Crystal, Symmetry, Case, Theory, Remark, Result, lab value
W4Se7S, Cm, -1% biaxial strain in the (001) plane, DFT (PBE), -, orientationally averaged effective hole mass (harmonic average) 0.756 m_e, -
tungsten difluoride dioxide, Pmc21, (100) plane strained biaxially by -2%, DFT (LDA), -, atomic volume 17.6 Å³ per atom, -
δ-niobium nitride, -, -, MACE-MPA-0 (machine-learned potential), -, bulk modulus B0 335 GPa, bulk modulus 319 GPa (on a polycrystal)
Ba3Fe3In2, P63/mmc, -, DFT (PBE), -, unit-cell parameter a 6.244 Å; c-axis length 13.74 Å, -
HfZr3C4, Pm-3m, "+2.4% biaxial strain parallel to (110), zero out-of-plane strain", RPBE, -, density of states N(E) averaged over approximately EF ± 0.2 eV 0.146 states/eV per atom, -
ZrPtGe, F-43m, -, DFT (PBE), -, static k value 21.5, -
Li2MnCoP2, P-4m2, -, SCAN, -, density of states N(E) averaged over approximately EF ± 0.2 eV 0.490 states/eV per atom, -
CsCl-type VRu, -, (001) plane strained biaxially by -1%, SevenNet-l3i5 (machine-learned potential), -, strain energy 2.072 meV atom⁻¹; avg. in-plane stress (+ = tension) -2.381 GPa, -
SnGeO4, Pmn21, -, DFT (r2SCAN), -, "computed direct gap Eg,dir 1.293 eV", -
W2Mo2SeTe7, P3m1, -, rev-vdW-DF2, -, atomic volume 24.8 Å³ per atom, -
TiNb2N3, C2/m, (001) plane strained biaxially by -2.4%, DFT (PBE), -, unit-cell parameter a 5.216 Å; b 9.020 Å; c-axis length 5.460 Å; crystallographic density Dx 7.514 g/cm3; average nearest-neighbour interatomic distance 2.127 Å; minimum distance from Ti to its nearest neighbors 2.087 Å, -
AgCuO, Cmme, [001] axis strained uniaxially by +2%, DFT (PBE), -, "computed direct gap Eg,dir 0.315 eV", -
Ag5NiSn2, Pm, (100) plane strained biaxially by +1.2%, DFT (PBEsol), -, d_max from Ni to its first coordination shell 3.092 Å; strain along the (100) plane normal -1.404 %, -
Sb2STe2, -, "atomically thin sheet, both in-plane lattice constants changed by +2.4%", GLLB-SC, doubtful, orientationally averaged effective hole mass (harmonic average) 1.079 m_e, -
Mg4CdO5, R-3m, -, MACE-MPA-0 (machine-learned potential), -, atomic volume 10.4 Å³ per atom, -
CdMnTe2, Cm, -, rSCAN, -, maximum site-projected spin moment 4.213 Bohr magnetons, -
Ba4HfSnPb2O12, P4/mmm, -, DFT (PBEsol), -, crystallographic density Dx 8.063 g/cm3; average nearest-neighbour interatomic distance 2.255 Å; unit-cell parameter a 5.956 Å; c-axis length 8.435 Å; mean distance d_avg of the 6 nearest atoms from the Pb site 2.129 Å, -
yttrium tantalate, P-4m2, at p = 4.5 GPa, GW (G0W0@PBE), -, computed band-gap energy 3.76 eV, "YTaO4 (P2/c): optical gap 5.1 eV (at an unstated temperature, from absorption and luminescence, on a powder)"
Ca3Mn2O7, Cmcm, [001] axis strained uniaxially by -1.2%, DFT (PBE), -, orientationally averaged effective hole mass (harmonic average) 2.286 m_e; maximum site-projected spin moment 2.397 Bohr magnetons; strain energy 1.122 meV atom⁻¹; uniaxial stress (tension positive) -2.639 GPa, -
Ge3Si3N8, Pm, (001) plane strained biaxially by +2.25%, revPBE, doubtful, orientationally averaged effective hole mass (harmonic average) 1.169 m_e, -
KLaCrO3, C2, (001) plane strained biaxially by +2.4%, hybrid DFT (HSE06), -, magnetic moment 0.00 μ_B/atom, -
Ta5NbC2N4, Cm, [001] axis strained uniaxially by +1.5%, DFT (PBE), -, atomic volume 11.9 Å³ per atom, -
K3VF8, Cmcm, -, PBE+U, -, maximum site-projected spin moment 0.000 Bohr magnetons, -
Ti2NiSi6, I4/mmm, -, PET-OMat-S (machine-learned potential), -, lowest q = 0 optical phonon frequency ν_opt (minus sign if imaginary) 133.0 cm^-1, -
TiNbN2, C2/m, "+1.6% uniaxial deformation along [100], cell otherwise fixed", DFT (LDA), -, density of states N(E) averaged over approximately EF ± 0.4 eV 0.430 states/eV per atom; strain energy 4.244 meV atom⁻¹; uniaxial stress (tension positive) 8.671 GPa, -
Nb2CN, Pmm2, -2% biaxial strain in the (100) plane, DFT (PBE), -, density of states N(E) averaged over approximately EF ± 0.2 eV 0.519 states/eV per atom; ⟨vF⟩ 3.776 10⁵ m/s; strain energy 19.31 meV atom⁻¹; avg. in-plane stress (+ = tension) -14.34 GPa, -
Cd3ZnSe4, Pm, -, HSE06@PBE, -, computed band-gap energy 1.50 eV, -
PrV4Ir4Al4, I4/mmm, -, DFT (PBE), -, atomic volume 16.1 Å³ per atom, -
Ge9C, Cm, -, DFT (PBE), -, computed band-gap energy 0.00 eV, -
NiCl2, -, "sheet, on the lattice of ZnCl2", hybrid DFT (HSE06), -, magnetic moment 0.67 μ_B/atom, -
Mn2Os5Si4, Pbam, -, DFT (PBE), -, magnetic moment 0.00 μ_B/atom, -
TaNb3O8, Cmmm, -, DFT (PBEsol), -, d_max from O to its first coordination shell 2.089 Å, -